SevenNet-l3i5 (machine-learned potential) gives tetragonal molybdenum dioxide (remark: without LO-TO splitting) a maximum zone-center phonon frequency (no LO-TO splitting) of 816 cm⁻¹. In experiments on MoO2 (monoclinic, P21/c), the highest zone-centre phonon is 740 cm⁻¹ (film, Raman spectroscopy).
BLYP predicts that Pb4CdTe5 (I4/m) (remark: doubtful: the gap is so narrow that the bands may be inverted) has an electron effective mass m* of 0.17 m_e.
DFT (PBEsol) predicts that ZrNb2C2 (Immm) has a theoretical electronic band gap of 0.00 eV.
DFT (PBEsol) predicts that ordered Sn0.5Ge0.25Si0.25 (Pmm2) has a N(E) within ~0.2 eV of E_F of 0.068 states/eV per atom, a modulus of rigidity (Hill average) of 31.40 GPa, a modulus of elasticity (Hill average) of 79.30 GPa, a Poisson's ratio (Voigt–Reuss–Hill average) of 0.263, a H_V (empirical estimate) of 4.741 GPa and a longitudinal sound speed in the polycrystalline material of 4.382 km s⁻¹.
DFT (PBEsol) gives Ag2HgGeSSe3 (Cm) (+0.5% biaxial strain in the (001) plane) (remark: doubtful: the gap is so narrow that the bands may be crossed or inverted) a theoretical electronic band gap of 0.02 eV.
AM05 predicts that Li3NbSeTe3 (R3m) (remark: doubtful: the gap is so narrow that the bands may be inverted) has an electron effective mass m* of 0.62 m_e.
SOGGA predicts that Ba2ScAsO6 (Fm-3m) has a volume of 12.6 Å3/atom.
DFT (PBEsol) predicts that Ti2SSeTe2 (Imm2) has a theoretical electronic band gap of 0.15 eV.
BEEF-vdW predicts that CoFBr (P21/m) has a magnetization M of 1.00 μB per atom.
PET-MAD-S 1.6 (machine-learned potential) predicts that Ga5AlN4As2 (P3m1) has a formation energy from the elements of -0.38 eV per atom.
HSE06+D3 gives TeBr3 (Cm) (at 2 GPa) a volume of 31.0 Å3/atom.
DFT-LDA predicts that Ir2Rh2Cu (Cm) (under 10 GPa pressure) has a N(E) within ~0.2 eV of E_F of 0.906 states/eV per atom.
GAM gives Zr2ReRh (P4/mmm) a volume of 17.9 Å3/atom.
optB88-vdW predicts that MgSiF6 (magnesium hexafluorosilicate) (Fm-3m) has an electron effective mass m* of 0.56 m_e.
HSE06 hybrid DFT predicts that NaGaAs (C2/m) ([001], [010] shear strain component = +1.12%) has a lowest zone-centre optic mode frequency (negative when imaginary) of 83.46 cm⁻¹.
MS-PBEl predicts that Na2AcYS4 (P2/m) has a formation energy from the elements of -1.89 eV per atom.